Simulation summary

We ran GFN1-xTB (tight binding) on ordered Ge₀.₃₁₂₅Si₀.₆₈₇₅ (space group #6) and found that its volume is 23 Å³/atom. We ran rev-vdW-DF2 on CdSnO₂ (space group #99) and found that its volume is 17 Å³/atom. When ordered Hf₀.₇₅Zr₀.₂₅O₂ (space group #38) (ε_[010] = -0.8%, uniaxial) is calculated with DFT (PBEsol), the volume is 11 Å³/atom. We ran PET-OMat-S (machine-learned potential) on Co₃Cu₃In₂Bi₂ (space group #25) and found that its volume is 18 Å³/atom. We ran PET-OMAD-S (machine-learned potential) on In₄PN₃ (space group #215) and found that its volume is 18 Å³/atom. We ran DFT (r2SCAN) on silicon carbide (space group #8) and found that its volume is 11 Å³/atom. When SiC (R3m) is measured, the volume is 10.33 Å³/atom (diffraction). We ran DFT (r2SCAN) on AuPb₂Sn₂ (space group #37) (+2% biaxial strain parallel to (001)) and found that its volume is 28 Å³/atom. We ran PET-MAD-S 1.6+D3(BJ) (machine-learned potential) on PHF₂ (space group #19) (+1% biaxial strain parallel to (001)) and found that its volume is 13 Å³/atom. When Au₅Sb (space group #155) is calculated with DFT (PBE), the volume is 19 Å³/atom. We ran MACE-MPA-0 (machine-learned potential) on Co2Ru2SiGe (space group P-6m2) (at 4 GPa) and found that its volume is 12 Å³/atom. When BaNiSTe (space group #25) is calculated with PET-OMat-S (machine-learned potential), the volume is 26 Å³/atom. We ran DFT (PBE) on PdNiGeSi (space group #31) (-0.5% biaxial strain parallel to (100)) and found that its volume is 14 Å³/atom. When ZrSi3O8 (space group R3m) is calculated with DFT (PBEsol), the volume is 20 Å³/atom. We ran DFT (PBEsol) on ε-tantalum nitride (space group #189) (-0.75% biaxial strain parallel to (10-10)) and found that its volume is 11 Å³/atom. Measurements on unstrained TaN (P-62m) find a volume of 11.34 Å³/atom (diffraction). We ran MACE-MPA-0 (machine-learned potential) on W₂MoSi₆ (space group #21) (at a pressure of 12 GPa) and found that its volume is 13 Å³/atom. When hexagonal sodium bismuthide (space group #194) is calculated with DFT (r2SCAN), the volume is 31 Å³/atom.